Simulation summary

Sb(PO₄)(OH) (P1̄) by r²SCAN => mass density 3.91 g/cm^3, decomposition energy (negative if stable) 50 meV/atom, cohesive energy Ec 4.56 eV atom⁻¹
molybdenum dinitride (MoN₂) (P6̄m2), I_{N} by the study of a defect (r2SCAN, against HSE06's band edges) => defect formation energy E_f (EF at midgap, most favorable chemical potentials) 12.69 eV
AgAlO2 (P63/mmc) by HSE06 => computed direct gap Eg^dir 4.09 eV, computed band gap with SOC 2.87 eV, mass density 6.28 g/cm^3, decomposition energy (negative if stable) -32 meV/atom; vs experiment: AgAlO2 (Pna21): band gap 2.83 eV
MgHgZn₂S₄ (I4̄2m) by an optimally tuned hybrid (PBE-based) => tuned fraction of short-range exact exchange 29.4 %, Wannier function spread (tuning orbital) 3.46 Å²
ordered CdSe₀.₂₅S₀.₇₅ (Pmn2₁) by r²SCAN => high-frequency dielectric constant ε∞ (r2SCAN) 5.63
ordered W₀.₈₇₅Mo₀.₁₂₅(011̄2) (R3̄m) by PBEsol => surface energy per unit area 3.5 J m⁻²
Li₂BaSnS₄(100) (I4̄2m) by r²SCAN => VBM depth below vacuum 6.5 eV
sodium stannate trihydrate (Na₂Sn(OH)₆) (R3̄), scheme: MBD-FI, parts: layers by HSE06+TS (on r2SCAN+rVV10's structures) (remark: unreliable with an alkali metal) => exfoliation energy per unit area (HSE06+TS-vdW) 45.7 meV/Å^2
PbGeS₂ (Pmc2₁) by HSE06+D3 => V/N 22 A^3/atom
distorted-rutile niobium dioxide (I4₁/a) by r2SCAN+rVV10 => computed energy gap 0.7 eV; vs experiment: band gap 0.88 eV
Ag4O3 (I41/amd) by HSE06 => computed energy gap 1.2 eV
Hf5Al3C (P63/mcm), (10-10) surface by RPBE (remark: on (10−10), O next to Hf, H to Al and Hf) => ΔE‡(H₂O* dissociation, RPBE) 0.39 eV, ETS for H₂O dissociation in RPBE -0.235 eV
ZnInAsTe(010) (Pmn2₁) by r2SCAN+rVV10 => VBM depth below vacuum 5.2 eV
VP2O7 (C2/c), (111) surface by r2SCAN+U => surface energy per unit area 0.9 J m⁻²
KGe₃P₃ (Pmc2₁) by r²SCAN => magnetization M 0.0 Bohr magnetons per atom
RbCoNiAl₉ (P6̄m2) by r²SCAN => root-mean-square band velocity at EF 8.30 10⁵ m/s, a-axis plasma frequency 2.58 eV, plasma frequency ωp along b 2.58 eV, ωp,c 4.45 eV
Cu₂FeSn₃S₈(213̄1) (R3̄m), no spin by r2SCAN+rVV10 (remark: perhaps lowered by a distortion) => surface energy per unit area 0.8 J m⁻²
TiTa₁₄W (Cmmm) by PBEsol => bulk modulus B 208 GPa
Zr2Ir6B (Fm-3m), (111) surface by RPBE => H adsorption energy (RPBE) -0.636 eV
Hf₃NbB₄ (Amm2) by r²SCAN => bulk modulus B 217 GPa
SrPd₂Zn₃ (P6/mmm) by r²SCAN => shear elastic modulus 36 GPa, Young's modulus 96 GPa
Y₄MgS₂ (Cmcm) by r2SCAN+rVV10 => bulk modulus B 66 GPa
Sc₁₂MgCo₅(011) (Immm) by r²SCAN => workfunction 3.6 eV
ordered Ge₀.₇₅Si₀.₂₅Te (Pmn2₁) by HSE06 with spin-orbit coupling where it matters, at 300 K => hole density-of-states effective mass (HSE06) 0.26 m₀
PrNi₅ (P6/mmm) by r²SCAN => V/N 14 A^3/atom; vs experiment: volume 14.17 Å³/atom (diffraction)
Cd7ZnTe8 (F-43m) by r2SCAN+rVV10 => formation energy -0.5 eV atom⁻¹
TbTiSi(001) (P4/nmm) by RPA, on RPBE's structures => ΔE_ads of CO at the RPA level -0.96 eV
MgIr2 (P63/mmc) by r²SCAN => root-mean-square band velocity at EF 4.07 10⁵ m/s, a-axis plasma frequency 4.63 eV, plasma frequency ωp along b 4.63 eV, ωp,c 4.14 eV
ilmenite-type zinc metatitanate(101̄4) (R3̄) by r²SCAN => surface energy per unit area 0.9 J m⁻²
LaMoN₃ (C2/c) by HSE06 => computed energy gap 3.1 eV
Fe₃GaSi₂ (P6/mmm) by r²SCAN => mass density 6.01 g/cm^3, decomposition energy (negative if stable) 15 meV/atom, cohesive energy Ec 4.57 eV atom⁻¹, DOS(EF) 0.26 per eV per atom
Li2CuF4 (Pc), (010) surface by r²SCAN => VBM depth below vacuum 7.0 eV